Computed values

Compound	Symmetry	lab value	Theory	Mean atomic volume [Å^3/atom]
tetragonal Hf3Zn2In	P4/mmm	-	PET-OMat-S (machine-learned potential)	19.3
monoclinic Ge5Si	C2/m	-	DFT (r2SCAN)	22.3
rhombohedral Ca3Ni7Ge2	R-3m	-	hybrid DFT (HSE06)	15.2
monoclinic Y8FeGa2	C2/m	-	MACE-MPA-0 (machine-learned potential)	26.2
tetragonal Hf2CuIn	I4/mmm	-	DFT (r2SCAN)	18.9
Hg3Zn2S5	Cm	-	Stillinger-Weber (force field)	22.9
orthorhombic Rb4InGa5	Imm2	-	DFT (r2SCAN)	30.9
BeMg2Te2Se	Cm	-	DFT (r2SCAN)	27.6
orthorhombic Mg6Zn2S3O2SeTe2	Pmm2	-	DFT (PBEsol)	20.9
monoclinic Y2Au2Zn3	C2/m	-	PET-MAD-S 1.6 (machine-learned potential)	19.6
monoclinic CuAu3Ag2Zn8	Pm	-	PET-OMat-S (machine-learned potential)	16.7
Zn2ZrF8	C2/m	-	DFT (PBEsol)	12.7
In2Si2O7	C2/m	volume = 11.89 Å³/atom (300 K, diffraction)	DFT (r2SCAN)	12.0
Au2In2SnBi	R3m	-	PET-OMat-S (machine-learned potential)	26.6
triclinic Y6PbGe3Si4	P1	-	PET-OMAD-S (machine-learned potential)	21.5
orthorhombic SrHN	Cmcm	-	TM	14.8